Computed values

Formula	Space group	Case	experiment	Theory	Remark	Result
orthorhombic Na2Al2Po3Te	Fmm2	-	-	MS1	-	calculated bandgap energy 1.23 eV
TiNi4Au	F-43m	-	-	DFT-PBEsol	-	bulk elastic modulus 216 GPa
tetragonal SiSe2	I-42d	under biaxial strain of +3.6% in the (001) plane	unstrained SiSe2 (bulk chain structure of edge-sharing tetrahedra, Ibam): highest zone-centre phonon 515 cm⁻¹ (Raman)	DFT-r2SCAN	without LO-TO splitting	highest Γ-point phonon frequency 448 cm-1
rhombohedral Mg3HgSe2Te2	R3m	-	-	PET-OMat-S+D3(BJ) (machine-learned potential)	-	V/N 29.8 Å3/atom
LaGa2	P6/mmm	-	-	DFT-PBEsol	-	density of states within about 0.2 eV of the Fermi energy 0.573 states/eV per atom; average Fermi velocity 4.438 10⁵ m/s; direction-averaged ω_p 3.897 eV; intraband plasma frequency ω_p (E ∥ ab) 4.127 eV; ħω_p,c 3.392 eV; direction-averaged ρλ 16.87 10⁻¹⁶ Ω m²
tetragonal ZrVSn	P4/nmm	-	-	OFR2	-	ΔH_f -0.33 eV atom⁻¹
monoclinic Mg8SeSTe6	Pm	-2% uniaxial deformation along [010]	-	DFT-HSE06	-	softest optical mode frequency at q = 0 (negative if unstable) 41.59 cm-1
NaCdAs	P-6m2	-	-	PET-MAD-S 1.6 (machine-learned potential)	-	G_VRH 7.80 GPa; Hill-averaged Young's modulus 21.77 GPa; single-crystal elastic constant C11 94.04 GPa; single-crystal elastic constant C12 61.78 GPa; single-crystal elastic constant C13 6.14 GPa; single-crystal elastic constant C33 37.96 GPa
trigonal Al8N5P3	P3m1	-	-	DFT-HSE06	-	V/N 13.6 Å3/atom
tetragonal Ta2Se	P4/nmm	+1.6% uniaxial deformation along [100]	unstrained Ta2Se (P4/nmm): volume 18.67 Å³/atom (diffraction)	HSE06+D3(BJ)	-	V/N 17.3 Å3/atom
hexagonal W2GaC	P63/mmc	external pressure of 6 GPa	-	DFT-PBEsol	-	calculated bandgap energy 0.00 eV
tetragonal PtRuNi2Si2	P4mm	-	-	DFT-PBEsol	-	softest optical mode frequency at q = 0 (negative if unstable) 108.0 cm-1
1T-PtS2	P-3m1	-	volume 18.26 Å³/atom (diffraction)	GFN1-xTB (tight binding)	doubtful: it relaxed to a cell whose proportions differ from the given one's by over 8%	V/N 16.2 Å3/atom
tetragonal CdAl2S4	P-42m	-	CdAl2S4 (I-4): volume 22.82 Å³/atom (diffraction)	DFT-PBEsol	-	V/N 22.0 Å3/atom
monoclinic CoAgInSe3	Cm	-	-	MACE-MPA-0 (machine-learned potential)	not the ground state; without LO-TO splitting	highest Γ-point phonon frequency 215 cm-1
tetragonal Ti4N5	I4/m	-	-	DFT-r2SCAN	-	softest optical mode frequency at q = 0 (negative if unstable) 89.08 cm-1